When rhombohedral CrSiTe₃ (R3̄, rhombohedral) is calculated with rev-vdW-DF2, the unit-cell parameter a is 6.813 Å, the lattice constant c is 20.41 Å, the density is 5.621 g/cm^3 and the mean nearest-neighbour (NN) spacing is 2.540 Å. Measurements on CrSiTe3 (R-3) find a = 6.761, c = 20.665 Å (trigonal layered van der Waals, 300 K, hexagonal setting, synchrotron powder XRD) and a density of 5.621 g/cm³ (hexagonal, calculated from X-ray cell). When hexagonal CaIn₂AsP (P6₃mc, hexagonal) is calculated with PBE, the unit-cell parameter a is 4.140 Å, the lattice constant c is 17.74 Å, the density is 4.736 g/cm^3 and the mean nearest-neighbour (NN) spacing is 2.739 Å. When orthorhombic Ta₂O₅ (Cmmm, orthorhombic) (-1% (010) biaxial strain) is calculated with LDA, the unit-cell parameter a is 3.783 Å, the b-axis lattice constant is 13.03 Å, the lattice constant c is 3.810 Å, the density is 7.813 g/cm^3, the mean nearest-neighbour (NN) spacing is 1.919 Å and the shortest Ta–X distance (X in the first shell) is 1.896 Å. Experimentally, unstrained Ta2O5 (phase not stated) has a density of 8.02 g/cm³. When monoclinic ordered Ga₀.₅Al₀.₅N (Pm, monoclinic) (+2.4% (010) biaxial strain) is calculated with PBEsol, the unit-cell parameter a is 7.634 Å, the b-axis lattice constant is 3.105 Å, the lattice constant c is 7.636 Å, the density is 4.587 g/cm^3, the mean nearest-neighbour (NN) spacing is 1.927 Å and the shortest Ga–X distance (X in the first shell) is 1.949 Å. We ran PBE+U on K4MnNi3F12 (R-3m) and found that its unit-cell parameter a is 5.892 Å and its lattice constant c is 29.63 Å. We ran r2SCAN on trigonal Hg₄Sn₂S₅Te (P3m1, trigonal) (at a pressure of 1 GPa) and found that its unit-cell parameter a is 4.028 Å, its lattice constant c is 19.45 Å, its density is 8.065 g/cm^3, its mean nearest-neighbour (NN) spacing is 2.798 Å, its shortest Sn–X distance (X in the first shell) is 2.794 Å and its first-shell Sn bond distance (max.) is 3.008 Å. We ran r2SCAN on hexagonal Pd₂Si (P6₃/mmc, hexagonal) (at a pressure of 3 GPa) and found that its unit-cell parameter a is 4.152 Å, its lattice constant c is 5.595 Å, its density is 9.578 g/cm^3, its mean nearest-neighbour (NN) spacing is 2.523 Å, its shortest Pd–X distance (X in the first shell) is 2.397 Å and its first-shell Pd bond distance (max.) is 2.797 Å. In the lab, Pd2Si (P-62m) at ambient pressure shows a density of 9.59 g/cm³. We ran PBEsol on hexagonal TiCo (P6̄m2, hexagonal) and found that its unit-cell parameter a is 2.815 Å, its density is 6.820 g/cm^3 and its mean nearest-neighbour (NN) spacing is 2.496 Å. When monoclinic Ga₃PAs₂ (Cm, monoclinic) is calculated with PBE, the unit-cell parameter a is 14.87 Å, the b-axis lattice constant is 3.994 Å, the lattice constant c is 9.545 Å, the density is 4.751 g/cm^3, the mean nearest-neighbour (NN) spacing is 2.428 Å and the conventional unit cell angle β is 105.9 °. When CdZn3O4 (Pm) is calculated with PBE, the unit-cell parameter a is 5.452 Å, the b-axis lattice constant is 3.356 Å, the lattice constant c is 5.889 Å, the density is 5.742 g/cm^3, the mean nearest-neighbour (NN) spacing is 2.021 Å and the conventional unit cell angle β is 90.37 °. When rhombohedral ordered Sc₀.₇₅In₀.₂₅N (R3̄m, rhombohedral) (-1.5% strain applied along the [11̄00] axis) is calculated with PBE, the unit-cell parameter a is 3.201 Å, the lattice constant c is 31.48 Å, the density is 5.401 g/cm^3, the mean nearest-neighbour (NN) spacing is 2.244 Å, the shortest In–X distance (X in the first shell) is 2.300 Å and the first-shell In bond distance (max.) is 2.332 Å. We ran PBEsol on Ba2TiPbO6 (P4/mmm) and found that its unit-cell parameter a is 5.815 Å, its lattice constant c is 4.151 Å, its density is 7.402 g/cm^3 and its mean nearest-neighbour (NN) spacing is 2.179 Å. When β-NaS (+1% strain applied along the [0001] axis) is calculated with PBE, the unit-cell parameter a is 4.502 Å, the lattice constant c is 10.38 Å, the density is 2.007 g/cm^3, the mean nearest-neighbour (NN) spacing is 2.541 Å, the shortest S–X distance (X in the first shell) is 2.171 Å and the first-shell S bond distance (max.) is 2.171 Å. Experimentally, unstrained NaS (β, Li2O2 type, P63/mmc) has a = 4.494, c = 10.228 Å (X-ray diffraction) and a density of 2.05 g/cm³. We ran PBE+D3(BJ) on trigonal Sn₃S₄Se₂ (P3̄m1, trigonal) and found that its unit-cell parameter a is 3.726 Å, its lattice constant c is 17.62 Å, its density is 5.033 g/cm^3 and its mean nearest-neighbour (NN) spacing is 2.632 Å. When orthorhombic ordered TaAs₀.₅P₀.₅ (Imm2, orthorhombic) is calculated with PBE, the unit-cell parameter a is 3.380 Å, the b-axis lattice constant is 3.420 Å, the lattice constant c is 11.60 Å, the density is 11.59 g/cm^3, the mean nearest-neighbour (NN) spacing is 2.560 Å and the shortest P–X distance (X in the first shell) is 2.530 Å. When PdAuSn8 (C222) is calculated with r2SCAN, the unit-cell parameter a is 6.499 Å, the b-axis lattice constant is 11.69 Å, the lattice constant c is 6.535 Å, the density is 8.384 g/cm^3, the mean nearest-neighbour (NN) spacing is 2.816 Å and the shortest Pd–X distance (X in the first shell) is 2.802 Å.